{"compound": "6R-PbI2", "space_group": "R-3m", "system": "sheet, 1 layer", "method": "PBE+D3(BJ)", "ionization energy [eV]": 6.33}
{"compound": "(010)-oriented HgP₄ surface", "space_group": "P2₁/c", "system": "10.4 Å film", "method": "r2SCAN+rVV10", "ionization energy [eV]": 5.11}
{"compound": "SnPtS₄", "space_group": "P2/m", "system": "two-dimensional crystal, 1 layer", "method": "DFT (LDA)", "ionization energy [eV]": 6.20}
{"compound": "In4Se3S", "space_group": "C2/m", "system": "sheet, 2 layers", "method": "HSE06@PBE", "ionization energy [eV]": 6.20}
{"compound": "In₁₂TeSe₁₀S", "system": "two-dimensional crystal", "method": "DFT (LDA)", "ionization energy [eV]": 6.06}
{"compound": "alumotantite (aluminum tantalate)", "system": "(010) face, 17.1 Å film", "method": "DFT (PBE)", "ionization energy [eV]": 6.97}
{"compound": "(112̄0)-oriented MgZnO₂ surface", "space_group": "R3̄m", "system": "9.0 Å film", "method": "PBE0@PBE", "ionization energy [eV]": 6.61}
{"compound": "TaPO₅", "system": "thin (100)-oriented layer, about 10 Å thick (on the ordered crystal's own axes), with S for the outermost O", "method": "HSE06@PBE", "ionization energy [eV]": 6.97}
{"compound": "BiSbSTe2", "space_group": "Cm", "system": "(010) surface, 6.3 Å film", "method": "DFT (PBEsol)", "ionization energy [eV]": 4.64}
{"compound": "InAl2Sb3", "space_group": "P3m1", "system": "(11-20) surface, 4.5 Å film", "method": "DFT (PBE)", "ionization energy [eV]": 5.04}
{"compound": "Ga2TeSe", "space_group": "P3m1", "system": "sheet, 2 layers", "method": "PBE+D3", "ionization energy [eV]": 4.90}
{"compound": "(010)-oriented Be₂CdZnTe₃Se surface", "space_group": "Cm", "system": "4.1 Å film", "method": "DFT (r2SCAN)", "ionization energy [eV]": 5.83}
{"compound": "(010)-oriented In₅P₂AsSb₂ surface", "space_group": "Cm", "system": "4.4 Å film", "method": "PBE+D3(BJ)", "ionization energy [eV]": 4.96}
{"compound": "(100)-oriented In₂GaAs₂Sb surface", "space_group": "Imm2", "system": "8.6 Å film", "method": "vdW-DF2", "ionization energy [eV]": 4.95}
{"compound": "(110)-oriented zinc-blende SiGe surface", "space_group": "F4̄3m", "system": "9.8 Å film, hydrogen-capped", "method": "HSE06@PBE", "ionization energy [eV]": 4.83}
{"compound": "CdAs₂O₆ (cadmium metaarsenate)", "space_group": "P3̄1m", "system": "(112̄0) face, 7.3 Å film", "method": "DFT (PBE)", "ionization energy [eV]": 7.45}
{"compound": "WMoO₆", "space_group": "Amm2", "system": "two-dimensional crystal, 1 layer", "method": "DFT (r2SCAN)", "remark": "doubtful", "ionization energy [eV]": 8.34}
{"compound": "(112̄0)-oriented 2H-copper gallium oxide surface", "space_group": "P6₃/mmc", "system": "7.6 Å film", "method": "DFT (PBE)", "ionization energy [eV]": 4.82}
{"compound": "SnS₂ (tin disulfide)", "space_group": "Fd3̄m", "system": "(001) face, 7.9 Å film", "method": "BLYP+D3(BJ)", "ionization energy [eV]": 5.65, "experiment": "SnS2 (2H polytype, hexagonal layered, P-3m1): ionisation energy 6.44 eV (single crystal, (001) face, 300 K, XPS valence band and secondary electron cut-off)"}
{"compound": "Ge2N2O", "space_group": "Cmc21", "system": "(110) surface, 19.7 Å film", "method": "RPBE", "ionization energy [eV]": 6.46}
{"compound": "ZrSnS₄", "system": "two-dimensional crystal", "method": "hybrid DFT (HSE06)", "ionization energy [eV]": 7.24}
{"compound": "(010)-oriented GeSiO₄ surface", "space_group": "Cmmm", "system": "9.2 Å film", "method": "DFT (r2SCAN)", "ionization energy [eV]": 7.87}
{"compound": "MnWO4", "space_group": "P2/c", "system": "(001) surface, 10.0 Å film", "method": "PBE+U", "ionization energy [eV]": 6.10}
{"compound": "3R-molybdenum diselenide", "system": "two-dimensional crystal, 3 layers", "method": "HSE06@PBE", "remark": "doubtful", "ionization energy [eV]": 4.98}
{"compound": "(112̄0)-oriented HgZnTe₂ surface", "space_group": "R3m", "system": "11.1 Å film", "method": "PBEsol+D3", "ionization energy [eV]": 5.07}
{"compound": "(101̄0)-oriented 2H-zinc selenide surface", "system": "13.8 Å film", "method": "rev-vdW-DF2", "ionization energy [eV]": 5.74, "experiment": "ZnSe (F-43m): ionisation energy 6.7 eV (approximate)"}
{"compound": "(112̄0)-oriented GaAlN₂ surface", "space_group": "P3m1", "system": "9.4 Å film", "method": "DFT (PBEsol)", "ionization energy [eV]": 5.80}
{"compound": "tetragonal BaO2", "space_group": "I4/mmm", "system": "(001) surface, 13.7 Å film", "method": "DFT (r2SCAN)", "ionization energy [eV]": 4.59}
{"compound": "(001)-oriented rock-salt lead selenide surface", "space_group": "Fm3̄m", "system": "12.5 Å film", "method": "DFT (PBE)", "ionization energy [eV]": 4.53}
{"compound": "(100)-oriented BaSrHf₂O₆ surface", "space_group": "I4̄2m", "system": "8.7 Å film", "method": "DFT (PBEsol)", "ionization energy [eV]": 5.88}
{"compound": "Sc4SeTe5", "space_group": "Cm", "system": "sheet, 2 layers", "method": "DFT (LDA)", "ionization energy [eV]": 5.63}
{"compound": "InGaO₃", "system": "thin (100)-oriented layer, about 13 Å thick (on the ordered crystal's own axes), with Gd for the outermost In", "method": "DFT (r2SCAN)", "ionization energy [eV]": 6.24}